First-principles data

At the r2SCAN0 level, tetragonal CeB4 [No. 127] shows a cell length a of 7.245 Å and a unit-cell parameter c of 4.135 Å. As measured, it has a = 7.205, c = 4.091 Å (tetragonal).
According to PBE+D3, gillespite (BaFeSi4O10) (remark: D3 may have made this false) has an elastic stiffness constant C33 of 92.1 GPa, an elastic stiffness constant C44 of 18.9 GPa and an elastic stiffness constant C66 of 40.9 GPa.
According to revTPSS, Heusler Ru2VSi has a spin moment per V atom of 0.80 μB.
At the rev-vdW-DF2 level, hexagonal perovskite Ba5Ta4O15 shows a ΔHf of -3.23 eV per atom.
According to PET-MAD (a learned potential that was trained on r2SCAN), at its own relaxed structure and not DFT's, rock-salt SrO has a ΔHf of -3.00 eV per atom. In the lab, it shows a formation enthalpy of -592 kJ/mol, or -3.068 eV/atom (NaCl type, 298 K).
According to r2SCAN+D3, Ba2GdNbO6 double perovskite [No. 87] has a ΔHf of -3.39 eV per atom.
At the HSEsol level, monoclinic Na2CdGe2Se6 [No. 9] shows a ΔHf of -0.69 eV per atom.
At the AM05 level, LaFe4Sb12 [Im-3] shows a bulk elastic modulus of 98 GPa. In experiments on LaFe4Sb12 (Im-3), the bulk modulus is 88.9 GPa (polycrystal, experimental value quoted from Recknagel et al.).
At the PBE+D3 level, wittichenite (BiCu3S3) (remark: it relaxed far from the starting structure; the highest polar mode's) shows a TO phonon frequency at Γ of 355 cm^-1.
According to SCAN, hexagonal WB4 [No. 194] has a ΔHf of -0.18 eV per atom.
According to r2SCAN+rVV10, orthorhombic Bi2ZnB2O7 [No. 32] has a ΔHf of -1.99 eV per atom.
At the B3LYP level, TiOCl [Pmmn] (remark: it relaxed far from the starting structure) shows a V/N of 26.4 Å3/atom. Experimentally, TiOCl (Pmmn) has a volume of 17.06 Å³/atom (diffraction).
At the HSE06 hybrid DFT level, monoclinic MnPS3 [No. 12] (using the r2SCAN-rVV10 relaxed structure) shows a calculated E_gap of 2.94 eV. As measured, it has a band gap of 3.0 eV.
According to B3LYP, Al2SiO4(OH)2 [Pnma] has an aggregate shear modulus of 105 GPa, a tensile modulus (isotropic) of 258 GPa, a polycrystalline Poisson's ratio ν of 0.223, an elastic stiffness constant C11 of 344 GPa, an elastic stiffness constant C12 of 81.4 GPa and an elastic stiffness constant C13 of 118 GPa.
According to G0W0 from HSE06, monoclinic Bi3O4Cl [No. 15] (r2SCAN-optimized structure) has a calculated lowest direct bandgap of 4.36 eV.
According to GGA-PBEsol, paramelaconite (Cu4O3) has a ΔHf of -0.50 eV per atom.